Computed values

r2SCAN+SOC gives VFe<sub>3</sub> (No. 221) (uniaxial [111] strain of +1%, laterally clamped) (remark: doubtful) an electronic density of states near the Fermi level (within about 0.2 eV) of 0.890 states/eV per atom, a highest spin magnetic moment among all atomic sites of 2.393 Bohr magnetons and a max. abs. orbital moment on a single atom of 0.066 Bohr magnetons.

r2SCAN+rVV10 gives W<sub>2</sub>MoSiC<sub>4</sub> (No. 156) an electronic density of states near the Fermi level (within about 0.2 eV) of 0.458 states/eV per atom.

DFT-r2SCAN predicts that SrPdP (No. 109) (under uniaxial strain of -0.5% in the [100] direction) has an electronic density of states near the Fermi level (within about 0.2 eV) of 0.419 states/eV per atom, a strain energy of 0.170 meV per atom and a uniaxial stress (tension positive) of -0.466 GPa.

HSE03 predicts that CdSn (No. 221) (fixed InSn cell) has an electronic density of states near the Fermi level (within about 0.2 eV) of 0.452 states/eV per atom and a ⟨v<sub>F</sub>⟩ of 13.21 10⁵ m/s.

DFT-r2SCAN gives Y<sub>3</sub>InN (No. 221) ((001) biaxial strain, ε<sub>∥</sub> = +2.25%, ε<sub>⊥</sub> = 0) an electronic density of states near the Fermi level (within about 0.2 eV) of 0.424 states/eV per atom, a directionally averaged bare plasma frequency of 3.038 eV, an ab-plane unscreened plasma frequency of 3.066 eV, a c-axis Drude plasma frequency of 2.983 eV, a product of resistivity and electron mean free path, averaged over directions of 23.56 10⁻¹⁶ Ω m² and an in-plane ρ<sub>0</sub> × λ (⊥ c) of 23.14 10⁻¹⁶ Ω m².

MS0 gives YZrF<sub>6</sub> (No. 225) an electronic density of states near the Fermi level (within about 0.2 eV) of 1.010 states/eV per atom.

AM05 predicts that Ru2RhAl3 (P4/mmm) has an electronic density of states near the Fermi level (within about 0.2 eV) of 0.620 states/eV per atom.

DFT-HSE06 predicts that CsCdBi (No. 129) ([100], [001] shear strain component = +3.6%) has an electronic density of states near the Fermi level (within about 0.2 eV) of 0.062 states/eV per atom, a strain energy of 0.884 meV per atom and a σ<sub>shear</sub> of 0.206 GPa.

DFT-r2SCAN predicts that Ti<sub>2</sub>NbIr (No. 131) has an electronic density of states near the Fermi level (within about 0.2 eV) of 1.040 states/eV per atom.

LDA (VWN) predicts that Co<sub>2</sub>MnAl (No. 123) has an electronic density of states near the Fermi level (within about 0.2 eV) of 0.493 states/eV per atom, a ⟨v<sub>F</sub>⟩ of 2.774 10⁵ m/s, an electron spin polarization in an energy window around E<sub>F</sub> of 80.54 % and a highest spin magnetic moment among all atomic sites of 2.646 Bohr magnetons.

DFT-PBEsol predicts that Zr<sub>2</sub>Au (No. 140) has an electronic density of states near the Fermi level (within about 0.2 eV) of 1.206 states/eV per atom, a directionally averaged bare plasma frequency of 3.716 eV, an ab-plane unscreened plasma frequency of 3.462 eV, a c-axis Drude plasma frequency of 4.180 eV, a product of resistivity and electron mean free path, averaged over directions of 10.74 10⁻¹⁶ Ω m² and an in-plane ρ<sub>0</sub> × λ (⊥ c) of 13.02 10⁻¹⁶ Ω m².

DFT (LDA) predicts that V<sub>2</sub>SiMoC<sub>4</sub> (No. 156) has an electronic density of states near the Fermi level (within about 0.2 eV) of 0.534 states/eV per atom.

DFT-PBEsol gives La<sub>3</sub>RuZn<sub>2</sub> (No. 123) ((001)-plane biaxial strain: -2.4%) an electronic density of states near the Fermi level (within about 0.2 eV) of 0.974 states/eV per atom, a strain energy of 3.968 meV per atom and an average in-plane stress (tensile positive) of -1.201 GPa.

MS-B86bl gives Si<sub>2</sub>Ge<sub>3</sub>C (No. 44) ((001)-plane biaxial strain: -0.5%) an electronic density of states near the Fermi level (within about 0.2 eV) of 0.028 states/eV per atom, a strain energy of 0.764 meV per atom and an average in-plane stress (tensile positive) of -0.982 GPa.

OFR2 gives AlBNP (No. 25) (under uniaxial strain of +2.4% in the [001] direction) an electronic density of states near the Fermi level (within about 0.2 eV) of 0.178 states/eV per atom, a ⟨v<sub>F</sub>⟩ of 7.814 10⁵ m/s, a strain energy of 3.491 meV per atom and a uniaxial stress (tension positive) of 4.249 GPa.

r2SCAN+SOC predicts that MgRuIrGa (No. 216) (fixed MgRuIrSn cell) has an electronic density of states near the Fermi level (within about 0.2 eV) of 0.902 states/eV per atom and a ⟨v<sub>F</sub>⟩ of 4.615 10⁵ m/s.

DFT-PBEsol predicts that Nb<sub>3</sub>MoRu<sub>2</sub> (No. 65) ((001)-plane biaxial strain: +0.75%) has an electronic density of states near the Fermi level (within about 0.2 eV) of 0.762 states/eV per atom, a strain energy of 2.055 meV per atom and an average in-plane stress (tensile positive) of 2.773 GPa.

HISS gives ZrNiCu4 (F-43m) (on the lattice of ZrAuCu4) an electronic density of states near the Fermi level (within about 0.2 eV) of 0.339 states/eV per atom.

HISS gives Y<sub>2</sub>IrSi (No. 38) (uniaxial [001] strain of +2%, laterally clamped) an electronic density of states near the Fermi level (within about 0.2 eV) of 0.427 states/eV per atom, a ⟨v<sub>F</sub>⟩ of 4.090 10⁵ m/s, a strain energy of 3.624 meV per atom and a uniaxial stress (tension positive) of 2.558 GPa.

DFT-PBEsol predicts that BaRhAl<sub>6</sub> (No. 123) has an electronic density of states near the Fermi level (within about 0.2 eV) of 0.373 states/eV per atom, a Voigt–Reuss–Hill shear modulus of 46.71 GPa, a VRH-averaged elastic modulus E of 116.7 GPa, a C<sub>11</sub> of 141.7 GPa, a C<sub>12</sub> of 40.70 GPa and a C<sub>13</sub> of 48.20 GPa.

HISS predicts that Cr3Si-type V<sub>3</sub>Pt (under uniaxial strain of -0.75% in the [110] direction) has an electronic density of states near the Fermi level (within about 0.2 eV) of 0.814 states/eV per atom, a strain energy of 0.634 meV per atom and a uniaxial stress (tension positive) of -2.100 GPa.

rev-vdW-DF2 predicts that WRuSiGe<sub>3</sub> (No. 8) has an electronic density of states near the Fermi level (within about 0.2 eV) of 0.416 states/eV per atom.

DFT (LDA) predicts that BaPdZn<sub>2</sub> (No. 166) has an electronic density of states near the Fermi level (within about 0.2 eV) of 0.601 states/eV per atom and a ⟨v<sub>F</sub>⟩ of 4.960 10⁵ m/s.

AM05 gives ordered K0.5Na0.5CdBi (P4mm) (in the KNaMg2Bi2 lattice) an electronic density of states near the Fermi level (within about 0.2 eV) of 0.108 states/eV per atom.

DFT (LDA) gives Pt2CuAl (Pmmm) an electronic density of states near the Fermi level (within about 0.2 eV) of 0.235 states/eV per atom and a ⟨v<sub>F</sub>⟩ of 8.554 10⁵ m/s.

DFT-r2SCAN predicts that SnGe<sub>5</sub> (No. 44) has an electronic density of states near the Fermi level (within about 0.2 eV) of 0.009 states/eV per atom.

DFT-PBEsol predicts that Rh<sub>2</sub>CuAl (No. 139) (fixed Pt<sub>2</sub>CuAl cell) has an electronic density of states near the Fermi level (within about 0.2 eV) of 1.055 states/eV per atom and a ⟨v<sub>F</sub>⟩ of 3.432 10⁵ m/s.

DFT-HSE06 gives Ti<sub>6</sub>PdAs<sub>2</sub> (No. 189) an electronic density of states near the Fermi level (within about 0.2 eV) of 0.568 states/eV per atom.

DFT-r2SCAN predicts that face-centered cubic Rh has an electronic density of states near the Fermi level (within about 0.2 eV) of 1.258 states/eV per atom, a ⟨v<sub>F</sub>⟩ of 6.345 10⁵ m/s, a Voigt–Reuss–Hill shear modulus of 163.7 GPa, a VRH-averaged elastic modulus E of 411.8 GPa, a C<sub>11</sub> of 447.3 GPa and a C<sub>12</sub> of 201.4 GPa. Experiment gives it a shear modulus of 149.9 GPa, a Young's modulus of 379 GPa (fcc, 293 K), a C11 of 412.6 GPa (single crystal, 300 K) and a C12 of 194 GPa (single crystal).

rev-vdW-DF2 predicts that MgYNi<sub>2</sub>Ga<sub>2</sub> (No. 164) has an electronic density of states near the Fermi level (within about 0.2 eV) of 0.600 states/eV per atom.

DFT-r2SCAN gives TiMoSi<sub>3</sub>C<sub>5</sub> (No. 156) an electronic density of states near the Fermi level (within about 0.2 eV) of 0.299 states/eV per atom.

MS-PBEl gives TaW (No. 67) an electronic density of states near the Fermi level (within about 0.2 eV) of 0.672 states/eV per atom and a ⟨v<sub>F</sub>⟩ of 6.024 10⁵ m/s.